{"compound": "monoclinic NaLiV2O6", "space_group": "C2/c", "method": "r2SCAN+U", "V/N [Å3/atom]": 13, "measured": "volume = 13.27 Å³/atom (diffraction)"}